DFT results

HISS gives the (10-10) surface of Sc2Co3Si (P63/mmc) (12.9 Å film) (remark: doubtful: it includes the strain energy of another functional's geometry) a surface energy σ of 2.2 J/m^2.
DFT-r2SCAN predicts that the (10-11) surface plane of RuRh4 (R-3m) (t_film = 4.6 Å) has an avg. NN distance r_NN of 2.539 Å, a geometric slab thickness excluding atomic radii of 4.240 Å and a minimum atomic pair distance r_min of 2.509 Å.
DFT-r2SCAN predicts that Tl2ZrCl4Br2 (C2/m) has a hole effective mass (harmonic mean over directions) of 1.572 m₀.
DFT (LDA) predicts that Pt4S3Se3Te2 (Cm) has a density of electronic states g(E) within roughly 0.4 eV on either side of the Fermi level of 0.341 states/eV per atom.
DFT-r2SCAN predicts that As substituting for S (next to 3 Cu and 1 Ge) in Cu2GeS3 (Imm2) (1 in 15) has a density of electronic states g(E) within roughly 0.4 eV on either side of the Fermi level of 0.196 states/eV per atom.
BEEF-vdW gives the As_Ge defect (next to 1 C) in ordered Ge2.5Si4.5C (Pmm2) (1 of 20 replaced) a density of electronic states g(E) within roughly 0.4 eV on either side of the Fermi level of 0.095 states/eV per atom.
MACE-MPA-0 (machine-learned potential) predicts that the (100) surface plane of ordered InAs0.6Sb0.4 (C2/m) (t_film = 9.3 Å) has a surface energy σ of 0.3 J/m^2.
DFT-PBEsol predicts that VO (P4/nmm) has an atomic volume of 9 Å³/atom. Experimentally, VO (Fm-3m) has a volume of 8.57 Å³/atom (diffraction).